Within DFT (PBEsol), sodium selenide (#164) is found to have a volume per atom of 28.0 Å³/atom. Experimentally, Na2Se (Fm-3m) has a volume of 26.31 Å³/atom (diffraction).
Within r2SCAN meta-GGA, ordered Si0.5Ge0.5 (#51) is found to have a compression modulus of 85 GPa.
Within HSE06 hybrid DFT, BaCuSn (P63/mmc) is found to have a lowest ω_opt(Γ) (< 0 if imaginary) of 51.50 1/cm.
Mn2CoGa (F-43m) (+2.4% biaxial strain in the (111) plane) was studied in DFT (PBEsol) (remark: doubtful), where its magnetic moment per atom equals 0.50 μ_B/atom. When unstrained Mn2CoGa (F-43m) is measured, the saturation moment per atom is 0.505 μB (polycrystal, SQUID magnetometry at 5 K in 5 T).
ScRbSe2 (#166) was studied in TASK, where its computed direct gap Eg,dir equals 2.877 eV.
KAlGe (P-6m2) was studied in MACE-MPA-0 (machine-learned potential), where its compression modulus equals 32 GPa.
Within HLE16, AgGaTe2 (I-42d) (+1.2% shear strain between [100] and [001]) is found to have a computed energy gap of 0.99 eV. Experiment gives unstrained AgGaTe2 (chalcopyrite, I-42d) a band gap of 1.32 eV (direct).
AlNiPtLa (#160) was studied in PBEsol+DMFT, where its max. long-lived d moment (PM state) equals 0.045 μ_B, its maximum short-time (τ = 0) d-shell moment equals 0.978 μ_B and its quasiparticle mass enhancement 1/Z equals 1.091.
RhPt (#187) was studied in mBEEF, where its D(E) averaged from about 0.2 eV below to about 0.2 eV above EF equals 1.868 states/eV per atom, its average band velocity magnitude at EF equals 3.261 10⁵ m/s, its ħω_p (directional average) equals 7.704 eV, its in-plane Drude plasma frequency equals 7.768 eV, its free-carrier plasma energy in the c direction equals 7.575 eV and its orientation-averaged ρλ product equals 3.930 10⁻¹⁶ Ω m².
Within DFT (PBEsol), Ni6VTi (#65) (remark: without LO-TO splitting) is found to have a highest Γ-point phonon frequency of 296 1/cm.
Y3PS2 (#164) was studied in r2SCAN meta-GGA, where its volume per atom equals 21.7 Å³/atom.
Within DFT-LDA, Sn3NO4F3 (#146) (remark: doubtful: it includes the strain energy of another functional's geometry) is found to have a heat of formation of -1.55 eV atom⁻¹.
Within AM05, WNa3O3F3 (#146) (+1.2% uniaxial strain along [0001]) is found to have a volume per atom of 13.9 Å³/atom.
ordered Mg0.2Cd0.2Zn0.6Te (#160) was studied in PET-OMat-S+D3(BJ) (machine-learned potential), where its volume per atom equals 30.4 Å³/atom.
Sr2SeBr2 (#12) was studied in HSE06+D3, where its volume per atom equals 34.7 Å³/atom.
CaTlNaS2 (#12) was studied in DFT (PBEsol) (remark: without LO-TO splitting), where its highest Γ-point phonon frequency equals 237 1/cm.
Within r2SCAN meta-GGA, La4O (#221) is found to have a volume per atom of 28.1 Å³/atom.
Within r2SCAN+rVV10, ordered TaSi0.75Ge0.25S (#121) (remark: without LO-TO splitting) is found to have a highest Γ-point phonon frequency of 484 1/cm.
Within DFT (PBEsol), ordered Sn0.75Ge0.25O2 (#115) (at 5 GPa) is found to have a lowest ω_opt(Γ) (< 0 if imaginary) of 47.55 1/cm, an orientationally averaged electronic relative permittivity εr,∞ of 4.135, an isotropically averaged refractive index n(λ → ∞) of 2.034 and a double refraction (ne − no) of 0.013.
ScHg2AgSe3S (#8) was studied in GW (G₀W₀@r2SCAN), where its computed direct gap Eg,dir equals 1.605 eV.
GaCdAsTe (#160) was studied in MACE-MPA-0 (machine-learned potential) (remark: without LO-TO splitting), where its highest Γ-point phonon frequency equals 197 1/cm.
Within r2SCAN meta-GGA, ordered NaMgP0.5Sb0.5 (#99) is found to have a volume per atom of 24.2 Å³/atom.
Within r2SCAN meta-GGA, TiNa2O3 (#44) is found to have a directionally averaged lattice thermal conductivity κL at 300 K of 10.49 W/(m K) and a direction-averaged lattice contribution to the thermal conductivity at 300 K with every element isotopically pure of 10.53 W/(m K).
ordered In0.25Al0.75As0.25Sb0.75 (#160) (on the lattice of InAl3PSb3) was studied in HSE06 hybrid DFT, where its computed direct gap Eg,dir equals 1.164 eV.